Calculated properties

formula & space group & case & method & remark & result & experiment \\
\hline
TiMoAl & F-43m, #216 & - & MACE-MPA-0 (machine-learned potential) & without LO-TO splitting & ω_max(Γ) 233 cm^-1 & - \\
NaNbSe2 & P6_3/mmc, #194 & +2.4% biaxial strain in the (0001) plane & DFT-PBE & - & hole conductivity effective mass (directional harmonic mean) 0.711 m0 & - \\
Rb2PdC2 & P-3m1, #164 & -1.5% biaxial strain in the (0001) plane & PW91 & - & calculated E_gap 1.59 eV & Rb2PdC2 (P-3m1): optical gap 2.77 eV (at the absorption edge's inflection point, at an unstated temperature, by diffuse reflectance, on a powder) \\
wurtzite cuprous chloride & P6_3mc, #186 & +1.6% uniaxial strain along [1-100], other dimensions held & RPBE & - & hole conductivity effective mass (directional harmonic mean) 1.073 m0; elastic strain energy 0.537 meV per atom; uniaxial normal stress (compression negative) 0.799 GPa & unstrained CuCl (F-43m): hole mass 2 m_e \\
SiC & P63/mmc & - & GFN1-xTB (tight binding) & - & atomic volume 17.4 A^3/atom & SiC (24-layer polytype, R3m): volume 10.37 Å³/atom (diffraction) \\
Sr2HfZrO6 & P4/mcc, #124 & - & r2SCAN+rVV10 & doubtful: it includes the strain energy of another functional's geometry & ΔHf -3.68 eV per atom & - \\
Ti3Co5 & Im-3m, #229 & - & DFT-PBEsol & - & atomic volume 11.8 A^3/atom & - \\
InGaP2 & P3m1, #156 & - & CHGNet 0.3.0+D3(BJ) (machine-learned potential) & without LO-TO splitting & ω_max(Γ) 308 cm^-1 & InGaP2 (alloy, F-43m): highest zone-centre phonon 372 cm⁻¹ (infrared transmission) \\
palladium (Pd) & Fm-3m, #225 & - & DFT-PBE & - & Debye characteristic temperature from elastic data 262.2 K & Debye temperature 275 K (fcc, 298 K, calorimetric) \\
Al6As2PSb3 & Cm, #8 & +2.25% shear strain between [100] and [010] & DFT-PBEsol & - & effective mass of electrons 0.12 m0 & - \\
PrCo10Pb3C & Fmm2 & - & DFT-PBE & - & atomic volume 14.7 A^3/atom & - \\
Cu3TeS3Cl & R3m, #160 & - & DFT-PBE & - & effective mass of electrons 0.37 m0 & - \\
BN & - & sheet, +2.4% uniaxial strain along a shortest lattice vector & DFT-PBEsol & - & calculated Eg^dir 4.548 eV & - \\
manganese(II) selenide (MnSe) & R-3m, #166 & +2% biaxial strain in the (0001) plane & WC & - & calculated E_gap 0.72 eV & unstrained MnSe (NaCl type, Fm-3m): band gap 2.5 eV \\
CaPbZr2O6 & Pmm2, #25 & - & DFT-PBEsol & doubtful: it includes the strain energy of another functional's geometry & ΔHf -2.91 eV per atom & - \\
Si3C2Ge & P3m1, #156 & - & PET-MAD-S 1.6 (machine-learned potential) & - & C44 79.24 GPa; polycrystalline Poisson's ratio ν (Hill average) 0.270; calculated Vickers hardness (empirical relation) 12.16 GPa; polycrystalline longitudinal sound velocity 8.181 km s⁻¹; transverse sound velocity vt of the polycrystalline aggregate 4.595 km s⁻¹; Debye characteristic temperature from elastic data 645.4 K & - \\
hcp elemental silver & - & started as hcp & DFT-PBEsol & - & atomic volume 16.7 A^3/atom & volume 17.81 Å³/atom (diffraction) \\
WMoGeSi3 & Amm2, #38 & - & MACE-MPA-0 (machine-learned potential) & - & atomic volume 13.9 A^3/atom & - \\
Y2Sc3Al2N7 & R3m & +1% biaxial strain in the (0001) plane, other dimensions held & DFT-PBEsol & - & mean NN distance 2.234 angstrom; d_min(Y–first shell) 2.350 angstrom; d_max from Y to its first coordination shell 2.357 angstrom & - \\
Sn2GeTe3 & P-3m1, #164 & +5.4% shear strain between [1-100] and [11-20] & DFT-PBE & - & elastic strain energy 9.406 meV per atom; shear stress σs 1.786 GPa & - \\
Ti2Hf3Nb2C7 & Imm2, #44 & - & DFT-PBEsol & - & atomic volume 11.2 A^3/atom & - \\
In4Al2N4AsP & Cm, #8 & +2% uniaxial strain along [010] & DFT-r2SCAN & - & d_max from As to its first coordination shell 2.576 angstrom; ⟨ε⊥⟩ -0.597 % & - \\
HfZrIn6 & I4mm, #107 & - & PET-OMat-S (machine-learned potential) & - & ΔHf -0.15 eV per atom & - \\
Cu3PAs & Pmm2, #25 & - & PET-MAD-S 1.6 (machine-learned potential) & - & ΔHf 0.05 eV per atom & - \\